Simulation summary

anatase TiO2 (I41/amd) by HSEsol -> theoretical band gap 3.5 eV; vs experiment: band gap 3.2 eV (anatase)
TaSiCSn (P3m1, #156) by PET-MAD-S 1.6 (machine-learned potential) -> formation energy 0.6 eV per atom
ZnIn<sub>2</sub>S<sub>4</sub> (I-4, #82) by PBE+D3 -> theoretical smallest direct gap 1.518 eV; vs experiment: ZnIn2S4 (hexagonal, P63mc): band gap 2.4 eV (powder, UV-vis diffuse reflectance)
ordered Hf<sub>0.5</sub>Ti<sub>0.5</sub>Se<sub>2</sub> (Cmmm, #65), +3% uniaxial strain parallel to [100] by LAK (remark: doubtful: so small a gap may close between the k-points) -> theoretical band gap 0.1 eV
SrMn<sub>2</sub>As<sub>2</sub> (P-3m1, #164) by PBEsol -> formation energy -0.5 eV per atom
Th3Ge2 (P4/mbm), -2.25% biaxial strain in the (001) plane by r2SCAN -> volume 26 Å³ per atom; vs experiment: unstrained Th3Ge2 (P4/mbm): volume 26.51 Å³/atom (diffraction)
SnPbSSe, 2D slab, biaxial strain ε<sub>∥</sub> = +1.5% by r2SCAN (remark: doubtful) -> ionization energy 3.8 eV
ZrPtS<sub>4</sub> (P2/m, #10), -0.8% biaxial strain parallel to (100) by PBE+D3(BJ) -> longest distance from Zr to its first shell of neighbours 2.549 Å, strain normal to the (100) plane 0.652 %